Q: What does TM give for Sr6Ga2O (space group Fm-3m, No. 225)?
A: The density of states within about 0.2 eV of the Fermi level is 1.261 states/eV per atom.

Task: estimate the DFT-LDA result for ZrHf4Co (space group P4/mmm) (+1.2% uniaxial strain along [001]).
Answer: density of states within about 0.2 eV of the Fermi level 1.089 states/eV per atom

Q: What does GGA-PBEsol give for CoPt (space group R-3m, No. 166) (under 9 GPa)?
A: The density of states within about 0.2 eV of the Fermi level is 0.998 states/eV per atom, the mean Fermi velocity is 4.144 10⁵ m/s, the spin polarisation near the Fermi level is -62.35 % and the largest spin moment on one atom is 1.809 μB.
Experiment gives CoPt (P4/mmm) at ambient pressure an ordered moment of 1.7 μB (powder, for Co, neutron diffraction).

Q: What does GGA-PBEsol give for FeCo3Au3 (space group Cm)?
A: The density of states within about 0.2 eV of the Fermi level is 0.823 states/eV per atom, the spin polarisation near the Fermi level is -62.33 % and the largest spin moment on one atom is 2.737 μB.

Q: What does LDA (VWN) give for ZrGe2 (space group P6222)?
A: The density of states within about 0.2 eV of the Fermi level is 0.421 states/eV per atom.

Q: What does BLYP give for Hf3SiC (space group Cmcm, No. 63) ((001)-plane biaxial strain: -0.8%)?
A: The density of states within about 0.2 eV of the Fermi level is 0.539 states/eV per atom.

Task: estimate the WC result for PtIrGeSi (space group Pm, No. 6).
Answer: density of states within about 0.2 eV of the Fermi level 0.155 states/eV per atom

Task: estimate the OFR2 result for Pb2Sn2MgS5 (space group R3m, No. 160) (under 8 GPa).
Answer: density of states within about 0.2 eV of the Fermi level 0.044 states/eV per atom

Q: What does r2SCAN+SOC give for FePd2Ni (space group P2/m, No. 10) (under 12 GPa)?
A: The density of states within about 0.2 eV of the Fermi level is 0.722 states/eV per atom, the largest spin moment on one atom is 3.225 μB and the largest orbital moment on one atom, in size is 0.048 μB.

Q: What does LAK give for Cs2TlAlCl6 (space group P4/mmm, No. 123)?
A: The density of states within about 0.2 eV of the Fermi level is 0.068 states/eV per atom.

Q: What does r2SCAN meta-GGA give for Zr2NiSbP (space group P6_3/mmc, No. 194) ((0001)-plane biaxial strain: +2.4%)?
A: The density of states within about 0.2 eV of the Fermi level is 0.459 states/eV per atom, the energy relative to the unstrained cell is 9.455 meV/atom and the mean in-plane stress, positive in tension is 3.714 GPa.

Task: estimate the HSE06 hybrid DFT result for Pd3Mn7 (space group C2/m, No. 12) (in the unit cell of Pd3Ni7).
Answer: density of states within about 0.2 eV of the Fermi level 0.282 states/eV per atom, spin polarisation near the Fermi level -27.95 % and largest spin moment on one atom 3.940 μB

Q: What does GGA-PBEsol give for CoAg2Cu2 (space group I4/mmm, No. 139) ((001)-plane biaxial strain: +2%)?
A: The density of states within about 0.2 eV of the Fermi level is 0.747 states/eV per atom, the spin polarisation near the Fermi level is -59.25 %, the largest spin moment on one atom is 1.443 μB, the orbital moment of the most magnetic element is 0.103 μB, the energy relative to the unstrained cell is 2.132 meV/atom and the mean in-plane stress, positive in tension is 1.180 GPa.

Task: estimate the DFT-LDA result for Ti2Co4AlIr (space group P4/mmm).
Answer: density of states within about 0.2 eV of the Fermi level 0.832 states/eV per atom

Q: What does HSE06 hybrid DFT give for Zr3Ti3Sn2Si (space group P-62m)?
A: The density of states within about 0.2 eV of the Fermi level is 0.319 states/eV per atom.

Q: What does optB88-vdW give for Ti6PtIn (space group Pm-3, No. 200) (under 3 GPa)?
A: The density of states within about 0.2 eV of the Fermi level is 1.244 states/eV per atom.